{"compound": "AlZnRbF6", "space_group": "Imma", "method": "r2SCAN+rVV10", "atomic volume [Å³/atom]": 13.8}
{"compound": "GaIn5Zn6As6Te6", "space_group": "Pmm2", "method": "r2SCAN+rVV10", "atomic volume [Å³/atom]": 27.6}
{"compound": "In24Ra28OSe19", "space_group": "Cm", "method": "r2SCAN+rVV10", "atomic volume [Å³/atom]": 36.2}
{"compound": "chalcopyrite MgSiAs2", "space_group": "I-42d", "method": "r2SCANh", "atomic volume [Å³/atom]": 23.2}
{"compound": "Ba35GdGe15AsO4", "space_group": "Pm", "method": "r2SCAN", "atomic volume [Å³/atom]": 36.0}
{"compound": "Cd4TeS7", "space_group": "R3", "method": "r2SCAN+rVV10", "atomic volume [Å³/atom]": 22.2}
{"compound": "W", "space_group": "P63/mmc", "system": "no spin", "expt.": "W (Im-3m): volume = 15.85 Å³/atom (diffraction)", "method": "r2SCAN", "atomic volume [Å³/atom]": 16.4}
{"compound": "KAgAl3", "space_group": "I4mm", "method": "r2SCAN", "atomic volume [Å³/atom]": 22.4}